Within r2SCAN meta-GGA, cobalt oxyhydroxide (Pmn21, no. 31) is found to have an E_f of -1.23 eV atom⁻¹. Within r2SCAN meta-GGA, AgInTe2 (I-42d) is found to have a V/N of 34.1 Å³ per atom. Experiment gives it a volume of 33.02 Å³/atom (diffraction).